LDA gives In₃GaP₃Bi [Cm] (remark: doubtful: it includes the strain energy of another functional's geometry) a formation energy from the elements of -0.09 eV per atom. OFR2 gives La₃Tl₃Se₂STe₃ [Cm] a formation energy from the elements of -1.41 eV per atom. WC predicts that Zn₃SeTe₂ [P6₃mc] has a formation energy from the elements of -0.48 eV per atom. WC gives CsGeSb [P3m1] a formation energy from the elements of -0.37 eV per atom. AM05 predicts that VNbAs₂P₂ [Cm] (remark: doubtful: it includes the strain energy of another functional's geometry) has a formation energy from the elements of -0.59 eV per atom. r²SCAN predicts that Hf₄InC₂As [P6̄m2] has a formation energy from the elements of -0.98 eV per atom. optB86b-vdW gives titanium(IV) nitride [C2/m] (remark: doubtful: it includes the strain energy of another functional's geometry) a formation energy from the elements of -1.62 eV per atom. PBEsol gives Ca₆NiPd₂In₃ [Cmmm] a formation energy from the elements of -0.42 eV per atom. r²SCAN gives ScIrSn [F4̄3m] a formation energy from the elements of -0.79 eV per atom. TM predicts that CoPtAl2 [P21] (remark: doubtful: it includes the strain energy of another functional's geometry) has a formation energy from the elements of -0.69 eV per atom. PBEsol predicts that Au₂AgCuIn₂ [C2] has a formation energy from the elements of -0.09 eV per atom. PBEsol gives BaRhGa [P4/nmm] a formation energy from the elements of -0.57 eV per atom. MS-B86bl gives InAl₄PAs₄ [Imm2] a formation energy from the elements of -0.49 eV per atom. LDA gives Ta₂Ni₂Sn [Cmmm] a formation energy from the elements of -0.20 eV per atom. RPA@r2SCAN predicts that iridium monoboride [P4/nmm] (remark: doubtful: it includes the strain energy of another functional's geometry) has a formation energy from the elements of -0.16 eV per atom. WC gives Rb2V2Br5Cl [Amm2] (remark: not the ground state; doubtful: it includes the strain energy of another functional's geometry) a formation energy from the elements of -1.36 eV per atom. AM05 predicts that Na2SnZrS4 [P2/m] has a formation energy from the elements of -1.14 eV per atom. PBEsol gives CsPbSbBr₆ [P312] a formation energy from the elements of -1.13 eV per atom. HSE06 gives Cu₃SbSe₄ [I4̄2m] (remark: doubtful: it includes the strain energy of another functional's geometry) a formation energy from the elements of -0.27 eV per atom. In experiments on it, the formation enthalpy is -178 kJ/mol (at 298 K, by electromotive force measurements). WC gives rubidium azide [R3̄m] a formation energy from the elements of -0.33 eV per atom. In experiments on RbN3 (I4/mcm), the formation enthalpy is -0.29 kJ/mol. HSE06 predicts that TiAu₂Al [P6₃/mmc] has a formation energy from the elements of -0.38 eV per atom. PBEsol predicts that AlPSSe3 [P1] has a formation energy from the elements of -0.41 eV per atom. HSE06 gives LaIr₃Zn₂ [P6/mmm] a formation energy from the elements of -0.49 eV per atom. optB88-vdW predicts that HfW2NbSi4 [Pm] (remark: doubtful: it includes the strain energy of another functional's geometry) has a formation energy from the elements of -0.21 eV per atom. rev-vdW-DF2 predicts that CaZnSi₃ [I4mm] has a formation energy from the elements of -0.14 eV per atom. HSE06 gives CaYNO [P4/mmm] a formation energy from the elements of -2.41 eV per atom. WC gives ZrGe₂O₆ [P3̄1m] (remark: doubtful: it includes the strain energy of another functional's geometry) a formation energy from the elements of -2.27 eV per atom. PBEsol predicts that Lu₂Zr₂Se₇ [Fd3̄m] has a formation energy from the elements of -1.25 eV per atom. PET-OMAD-S (machine-learned potential) gives ZrTi3S8 [P1] a formation energy from the elements of -1.33 eV per atom. WC predicts that SrLuCuSe₃ [Cmcm] (remark: doubtful: it includes the strain energy of another functional's geometry) has a formation energy from the elements of -1.59 eV per atom. MACE-MPA-0 (machine-learned potential) gives YGaCO [R3̄m] a formation energy from the elements of -1.38 eV per atom. LDA gives Ta2P3 [P-6m2] (remark: doubtful: it includes the strain energy of another functional's geometry) a formation energy from the elements of -0.70 eV per atom.